Q: What does rigid-ion Morse (force field) give for Al2O3 (aluminum(III) oxide) [R-3] ((0001)-plane biaxial strain: +0.8%)?
A: The cell volume per atom is 8.7 Å³ per atom.
In experiments on unstrained Al2O3 (R-3c), the volume is 8.47 Å³/atom (diffraction).

Task: estimate the PET-OMAD-S (machine-learned potential) result for GaYN2 [P3m1].
Answer: cell volume per atom 14.6 Å³ per atom

Q: What does EAM (force field) give for Pd (palladium) [Fm-3m]?
A: The cell volume per atom is 14.7 Å³ per atom.
Experimentally, it has a volume of 14.75 Å³/atom (diffraction).

Task: estimate the r²SCAN+D3(BJ) result for NbW3S4Se4 [Pm] (under uniaxial strain of +0.75% in the [010] direction).
Answer: distance from Nb to its farthest first-shell neighbor 2.585 Å and mean transverse normal strain -0.138 %

Q: What does GGA-PBEsol give for ZrWTe8 [P422] (under uniaxial strain of +0.8% in the [110] direction)?
A: The theoretical band-gap energy is 0.00 eV.

Q: What does GGA-PBE give for SnC5Si2 [P3m1]?
A: The D_calc is 4.396 g cm⁻³, the mean NN distance is 1.751 Å, the lattice parameter along the a axis is 3.109 Å, the c lattice constant is 10.60 Å and the ⟨d⟩ from the C site to its 4 NNs is 1.868 Å.

Task: estimate the PBE+D4 result for ordered Na0.5Li0.5C [Imm2].
Answer: electron effective mass 1.19 m_e

Q: What does MACE-MPA-0 (machine-learned potential) give for PbWO5 [Amm2]?
A: The lowest q = 0 optical phonon frequency ν_opt (minus sign if imaginary) is -97.21 cm^-1.

Task: estimate the PBE+D3(BJ) result for rock salt silver monochloride ((110)-plane biaxial strain: +1.5%).
Answer: cell volume per atom 21.3 Å³ per atom
In experiments on unstrained AgCl (Fm-3m), the volume is 21.33 Å³/atom (diffraction).

Task: estimate the r²SCAN+rVV10 result for TiSn3S4Se4 [C2/m] (-1.2% uniaxial strain along [001]).
Answer: theoretical band-gap energy 0.15 eV

Task: estimate the PBE+D3 result for BiInO3 (bismuth indate) [Pnma] ((001)-plane biaxial strain: +1%).
Answer: theoretical band-gap energy 2.26 eV

Task: estimate the rev-vdW-DF2 result for TaWS4 [P-6m2] (same cell size and shape as TaWSe4).
Answer: mean NN distance 2.480 Å and ⟨d⟩ from the S site to its 3 NNs 2.480 Å

Task: estimate the rev-vdW-DF2 result for TaZrC2 [R-3m].
Answer: cell volume per atom 11.9 Å³ per atom

Q: What does GGA-PBE give for Sr2BiNbO6 [Amm2]?
A: The bulk elastic modulus is 39 GPa.

Q: What does PET-OMat-S (machine-learned potential) give for GeSi5N8 [R-3m] (-3% biaxial strain in the (0001) plane, other dimensions held)?
A: The strain energy per atom is 40.43 meV atom⁻¹ and the average in-plane stress (tensile positive) is -26.80 GPa.

Q: What does rSCAN give for CrMn2AlN [P4/mmm]?
A: The D(E) averaged from about 0.2 eV below to about 0.2 eV above EF is 0.601 states/eV per atom, the degree of spin polarisation around EF is -16.95 % and the largest local magnetic moment (spin contribution) is 2.508 μB.